Q: What does rev-vdW-DF2 give for a (100) slab of ordered PdSe0.5S1.5 (P21, No. 4) (5.8 Å thin film)?
A: The electron affinity (EA) is 4.82 eV.

Q: What does rVV10 give for 2H-niobium diselenide (P63/mmc, No. 194)?
A: The average DOS within approximately ±0.4 eV of the Fermi level is 0.756 states/eV per atom.

Q: What does r²SCAN+rVV10 give for S on the P site in ordered CdSiP0.5As1.5 (C2, No. 5) (substitution level 1/4)?
A: The substitutional energy is 0.50 eV.

Task: estimate the r²SCAN+D3(BJ) result for a two-dimensional (2D) nanosheet of NbWSnS6 (Cm, No. 8) (1L).
Answer: E_form -0.68 eV per atom

Task: estimate the PET-OMat-S (machine-learned potential) result for a (100) slab of cesium tetrachloroaluminate (Pnma, No. 62) (17.5 Å thin film).
Answer: E_surf 0.07 J/m2

Q: What does vdW-DF3-opt1 give for Ag4CuAuN2Te8 (P-4, No. 81)?
A: The calculated E_gap is 0.00 eV.

Task: estimate the HISS result for tetradymite-type Sb2SeTe2 (R-3m).
Answer: calculated width of the largest electronic gap close to E_F 0.546 eV and calculated energy gap between occupied and unoccupied states 0.546 eV
When it is measured, the band gap is 0.34 eV (296 K, optical transmission).

Task: estimate the PBEsol result for a neutral Se vacancy in Pb2SeTe (Pmm2) (32-atom cell, from the pure elements).
Answer: defect formation energy 2.15 eV

Task: estimate the HSEsol result for a (11-20) slab of GaB2P2Sb (P3m1, No. 156) (7.2 Å thin film).
Answer: electron affinity (EA) 4.43 eV

Task: estimate the optB86b-vdW result for vanadium tetraphosphide (C2/m, No. 12) (remark: doubtful: it includes the strain energy of another functional's geometry).
Answer: E_form -0.37 eV per atom

Task: estimate the HSE06 result for a (110) slab of Au3In2Bi2 (C2/m, No. 12) (4.1 Å thin film).
Answer: average DOS within approximately ±0.2 eV of the Fermi level 0.442 states/eV per atom

Task: estimate the WC result for Rb substituting for Sr in SrAl4O7 (C2/c) (1 in 4) (remark: doubtful: it includes the strain energy of another functional's geometry).
Answer: substitutional energy 5.45 eV

Task: estimate the EV93 result for a (100) slab of Sr2Sb (I4/mmm, No. 139) (9.9 Å thin film).
Answer: E_vac − E_F 2.13 eV

Q: What does r2SCAN give for Ti4Ta3CrN6 (C2/m)?
A: The V/N is 10.9 Å³ per atom.

Task: estimate the PBEsol result for a (11-20) slab of HfTi2SiC4 (P3m1, No. 156) (6.7 Å thin film).
Answer: calculated E_gap 0.74 eV

Q: What does SevenNet-l3i5 (machine-learned potential) give for CdSr2Ca2O5 (Cm, No. 8)?
A: The E_form is -2.47 eV per atom.